Computed values

crystal, space group, system, method, remark, result, experimental value
Ba3C, P6_3/mcm, -, MACE-MPA-0 (machine-learned potential), -, atomic volume 46 Å³ per atom, -
Al2PN, P-4m2, -, DFT (r2SCAN), without LO-TO splitting, highest-frequency Γ mode without LO–TO splitting 530 cm^-1, -
cubic AlLaO3, -, uniaxial strain ∥ [110]: +3%, PET-OMAD-S (machine-learned potential), -, strain-induced change in total energy 9.832 meV per atom; stress along the uniaxial loading direction (positive for tension) 8.758 GPa, -
Bi6SrBa, P4/mmm, uniaxial strain ∥ [100]: -1%, DFT (PBE), doubtful, density of states N(E) averaged over approximately EF ± 0.2 eV 0.550 states/eV per atom; strain-induced change in total energy 0.027 meV per atom, -
W4Ag3, Fmm2, -, r2SCAN+D3(BJ)-ATM+SOC, -, density of states N(E) averaged over approximately EF ± 0.2 eV 0.525 states/eV per atom, -
Mg6CoNi2, P2, +2% biaxial strain in the (001) plane, EAM (force field), doubtful: it relaxed to a cell whose proportions differ from the given one's by over 8%, strain-induced change in total energy 3.681 meV per atom; average in-plane stress (tensile positive) 1.494 GPa, -
Hg2SeTe, P3m1, -, SevenNet-0 (machine-learned potential), -, atomic volume 34 Å³ per atom, -
B2 AuTi, -, -, PW91, -, net spin moment 0.5 μ_B/atom, -
GeNbCSn, Pmm2, -, optB88-vdW, -, density of states N(E) averaged over approximately EF ± 0.2 eV 0.606 states/eV per atom; ⟨vF⟩ 4.321 10⁵ m/s, -
Ba2LaVO6, C2/m, -, DFT (PBEsol), doubtful, mh* (harmonic average over directions) 1.586 m_0, -
CaCO3, Ama2, +2% biaxial strain in the (001) plane, DFT (PBE), -, atomic volume 13 Å³ per atom, unstrained CaCO3 (Ama2): volume 12.22 Å³/atom (diffraction)
CuSi4, Ccce, -, PET-OMAD-S (machine-learned potential), -, atomic volume 14 Å³ per atom, -
AgScF4, P4/mmm, at 16 GPa, r2SCANh, -, calculated min. direct gap 3.697 eV, -
SnZnO3, R32, (0001)-plane biaxial strain: -2.4%, DFT (PBE), -, out-of-plane strain normal to (0001) 2.048 %, -
AlGa3As4, P3m1, -, GFN1-xTB (tight binding), -, lowest zone-centre optic mode frequency (negative when imaginary) 39.82 cm^-1, -
ZnHgCdS3, Imm2, -, DFT (LDA), -, atomic volume 22 Å³ per atom, -
HSnPO3, -, "sheet, +1.5% uniaxial strain in its plane, at right angles to a shortest lattice vector", DFT (r2SCAN), -, effective mass of electrons 1.58 m_0, -
SiAl5, C2/m, constrained to the GaAl5 lattice, DFT (PBEsol), doubtful, density of states N(E) averaged over approximately EF ± 0.2 eV 0.443 states/eV per atom, -
GeSSe, P3m1, -, DFT (LDA), -, elastic constant C44 13.02 GPa, -
InAl2GaP3Sb, P1, -, SevenNet-l3i5 (machine-learned potential), -, B0 62 GPa, -
RhBa3SbO7, I4mm, -, MACE-MPA-0 (machine-learned potential), -, shear modulus (VRH average) 45.68 GPa; polycrystalline Young's modulus (Hill) 118.4 GPa; elastic constant C11 174.9 GPa; elastic constant C12 67.68 GPa; elastic constant C13 69.61 GPa; elastic constant C33 121.1 GPa, -
HfPtSe3Te, -, "sheet, +1.6% biaxial strain in its plane", DFT (LDA), doubtful, ionization energy 4.8 eV, -
half-Heusler SnAuSc, F-43m, -, DFT (PBEsol), -, longitudinal acoustic velocity (polycrystalline average) 4.301 km/s; isotropic aggregate VS 2.331 km/s; Debye characteristic temperature from elastic data 276.2 K, -
ZrHfS2Se2, P-3m1, (0001)-plane biaxial strain: +2%, DFT (r2SCAN), -, calculated min. direct gap 1.386 eV, -